Compound & Symmetry & Case & Functional & Remark & Result & measured \\
\hline
AlAgCo & P3m1, trigonal & - & SevenNet-0 (machine-learned potential) & - & Hill-averaged shear modulus G_H 25.19 GPa; modulus of elasticity (Hill average) 71.00 GPa; elastic stiffness constant C11 185.6 GPa; elastic stiffness constant C12 121.6 GPa; elastic stiffness constant C13 83.79 GPa; elastic stiffness constant C33 225.1 GPa & - \\
Cu3AgNi2 & Pm, monoclinic & - & EAM (force field) & - & V/N 12.7 Å^3/atom & - \\
CsCuVN2 & P-4m2 & - & SevenNet-0 (machine-learned potential) & - & lowest zone-center optical phonon frequency (negative if imaginary) -110.2 cm^-1 & - \\
h-BN & P63/mmc & +1.2% uniaxial strain along [11-20] & rev-vdW-DF2 & - & mean strain normal to the load axis -0.106 % & - \\
CdCoO3 & P4/mmm & at 8 GPa & revTPSS & - & DOS within ~0.2 eV of E_F 0.564 states/eV per atom; spin polarisation of the electronic states near the Fermi level -72.50 %; highest spin magnetic moment among all atomic sites 1.666 μB & - \\
Al2ScYO6 & I-42m, tetragonal & - & PBE & - & V/N 10.0 Å^3/atom & - \\
RhCu2Al6 & C2/m & at 15 GPa & PBE & doubtful & DOS within ~0.2 eV of E_F 0.263 states/eV per atom & - \\
NbTa2PO10 & Amm2, orthorhombic & - & r2SCAN+D3(BJ) & doubtful & hole effective mass (harmonic mean over directions) 2.600 m_0 & - \\
Cd2SnMgO4 & Pmm2 & - & HSE06@PBE & - & calculated bandgap 1.51 eV & - \\
Ga2AlIn3Se6 & - & 2D sheet, +1.2% biaxial strain in its plane & PW91 & - & hole effective mass (harmonic mean over directions) 2.616 m_0 & - \\
Zr3SiO8 & Pmm2, orthorhombic & - & PBEsol & - & V/N 10.8 Å^3/atom & - \\
C14 Laves phase Fe2Nb & P63/mmc & - & SevenNet-l3i5 (machine-learned potential) & - & V/N 13.0 Å^3/atom & - \\
TiZrHf2S8 & P2/m, monoclinic & +3% uniaxial strain along [010] & PET-OMat-S+D3(BJ) (machine-learned potential) & - & lowest zone-center optical phonon frequency (negative if imaginary) -68.78 cm^-1 & - \\
GeS & - & 2D sheet, -0.75% biaxial strain in its plane & PBE+D3(BJ) & - & ionisation energy 4.72 eV & - \\
GaMn3N & Pm-3m, cubic & - & PBE & - & DOS within ~0.2 eV of E_F 0.641 states/eV per atom; spin polarisation of the electronic states near the Fermi level -27.79 %; highest spin magnetic moment among all atomic sites 0.963 μB & ordered moment = 2.34 μB (cubic, for Mn, 4.2 K) \\
rutile SnO2 & P4_2/mnm, tetragonal & - & LDA & - & V/N 12.2 Å^3/atom & volume = 11.91 Å³/atom (diffraction) \\